Benchmark for C10H4F3NO2S (P21/c)

### Volume
| source | value | notes |
|---|---|---|
| rVV10 | 10.88 Å³/atom | calculated |
| HSE06+D3(BJ) | 11.4 Å³/atom | calculated |
| r2SCAN+D3(BJ) | 10.93 Å³/atom | calculated |
| expt. | 11.35 Å³/atom | 120 K, diffraction |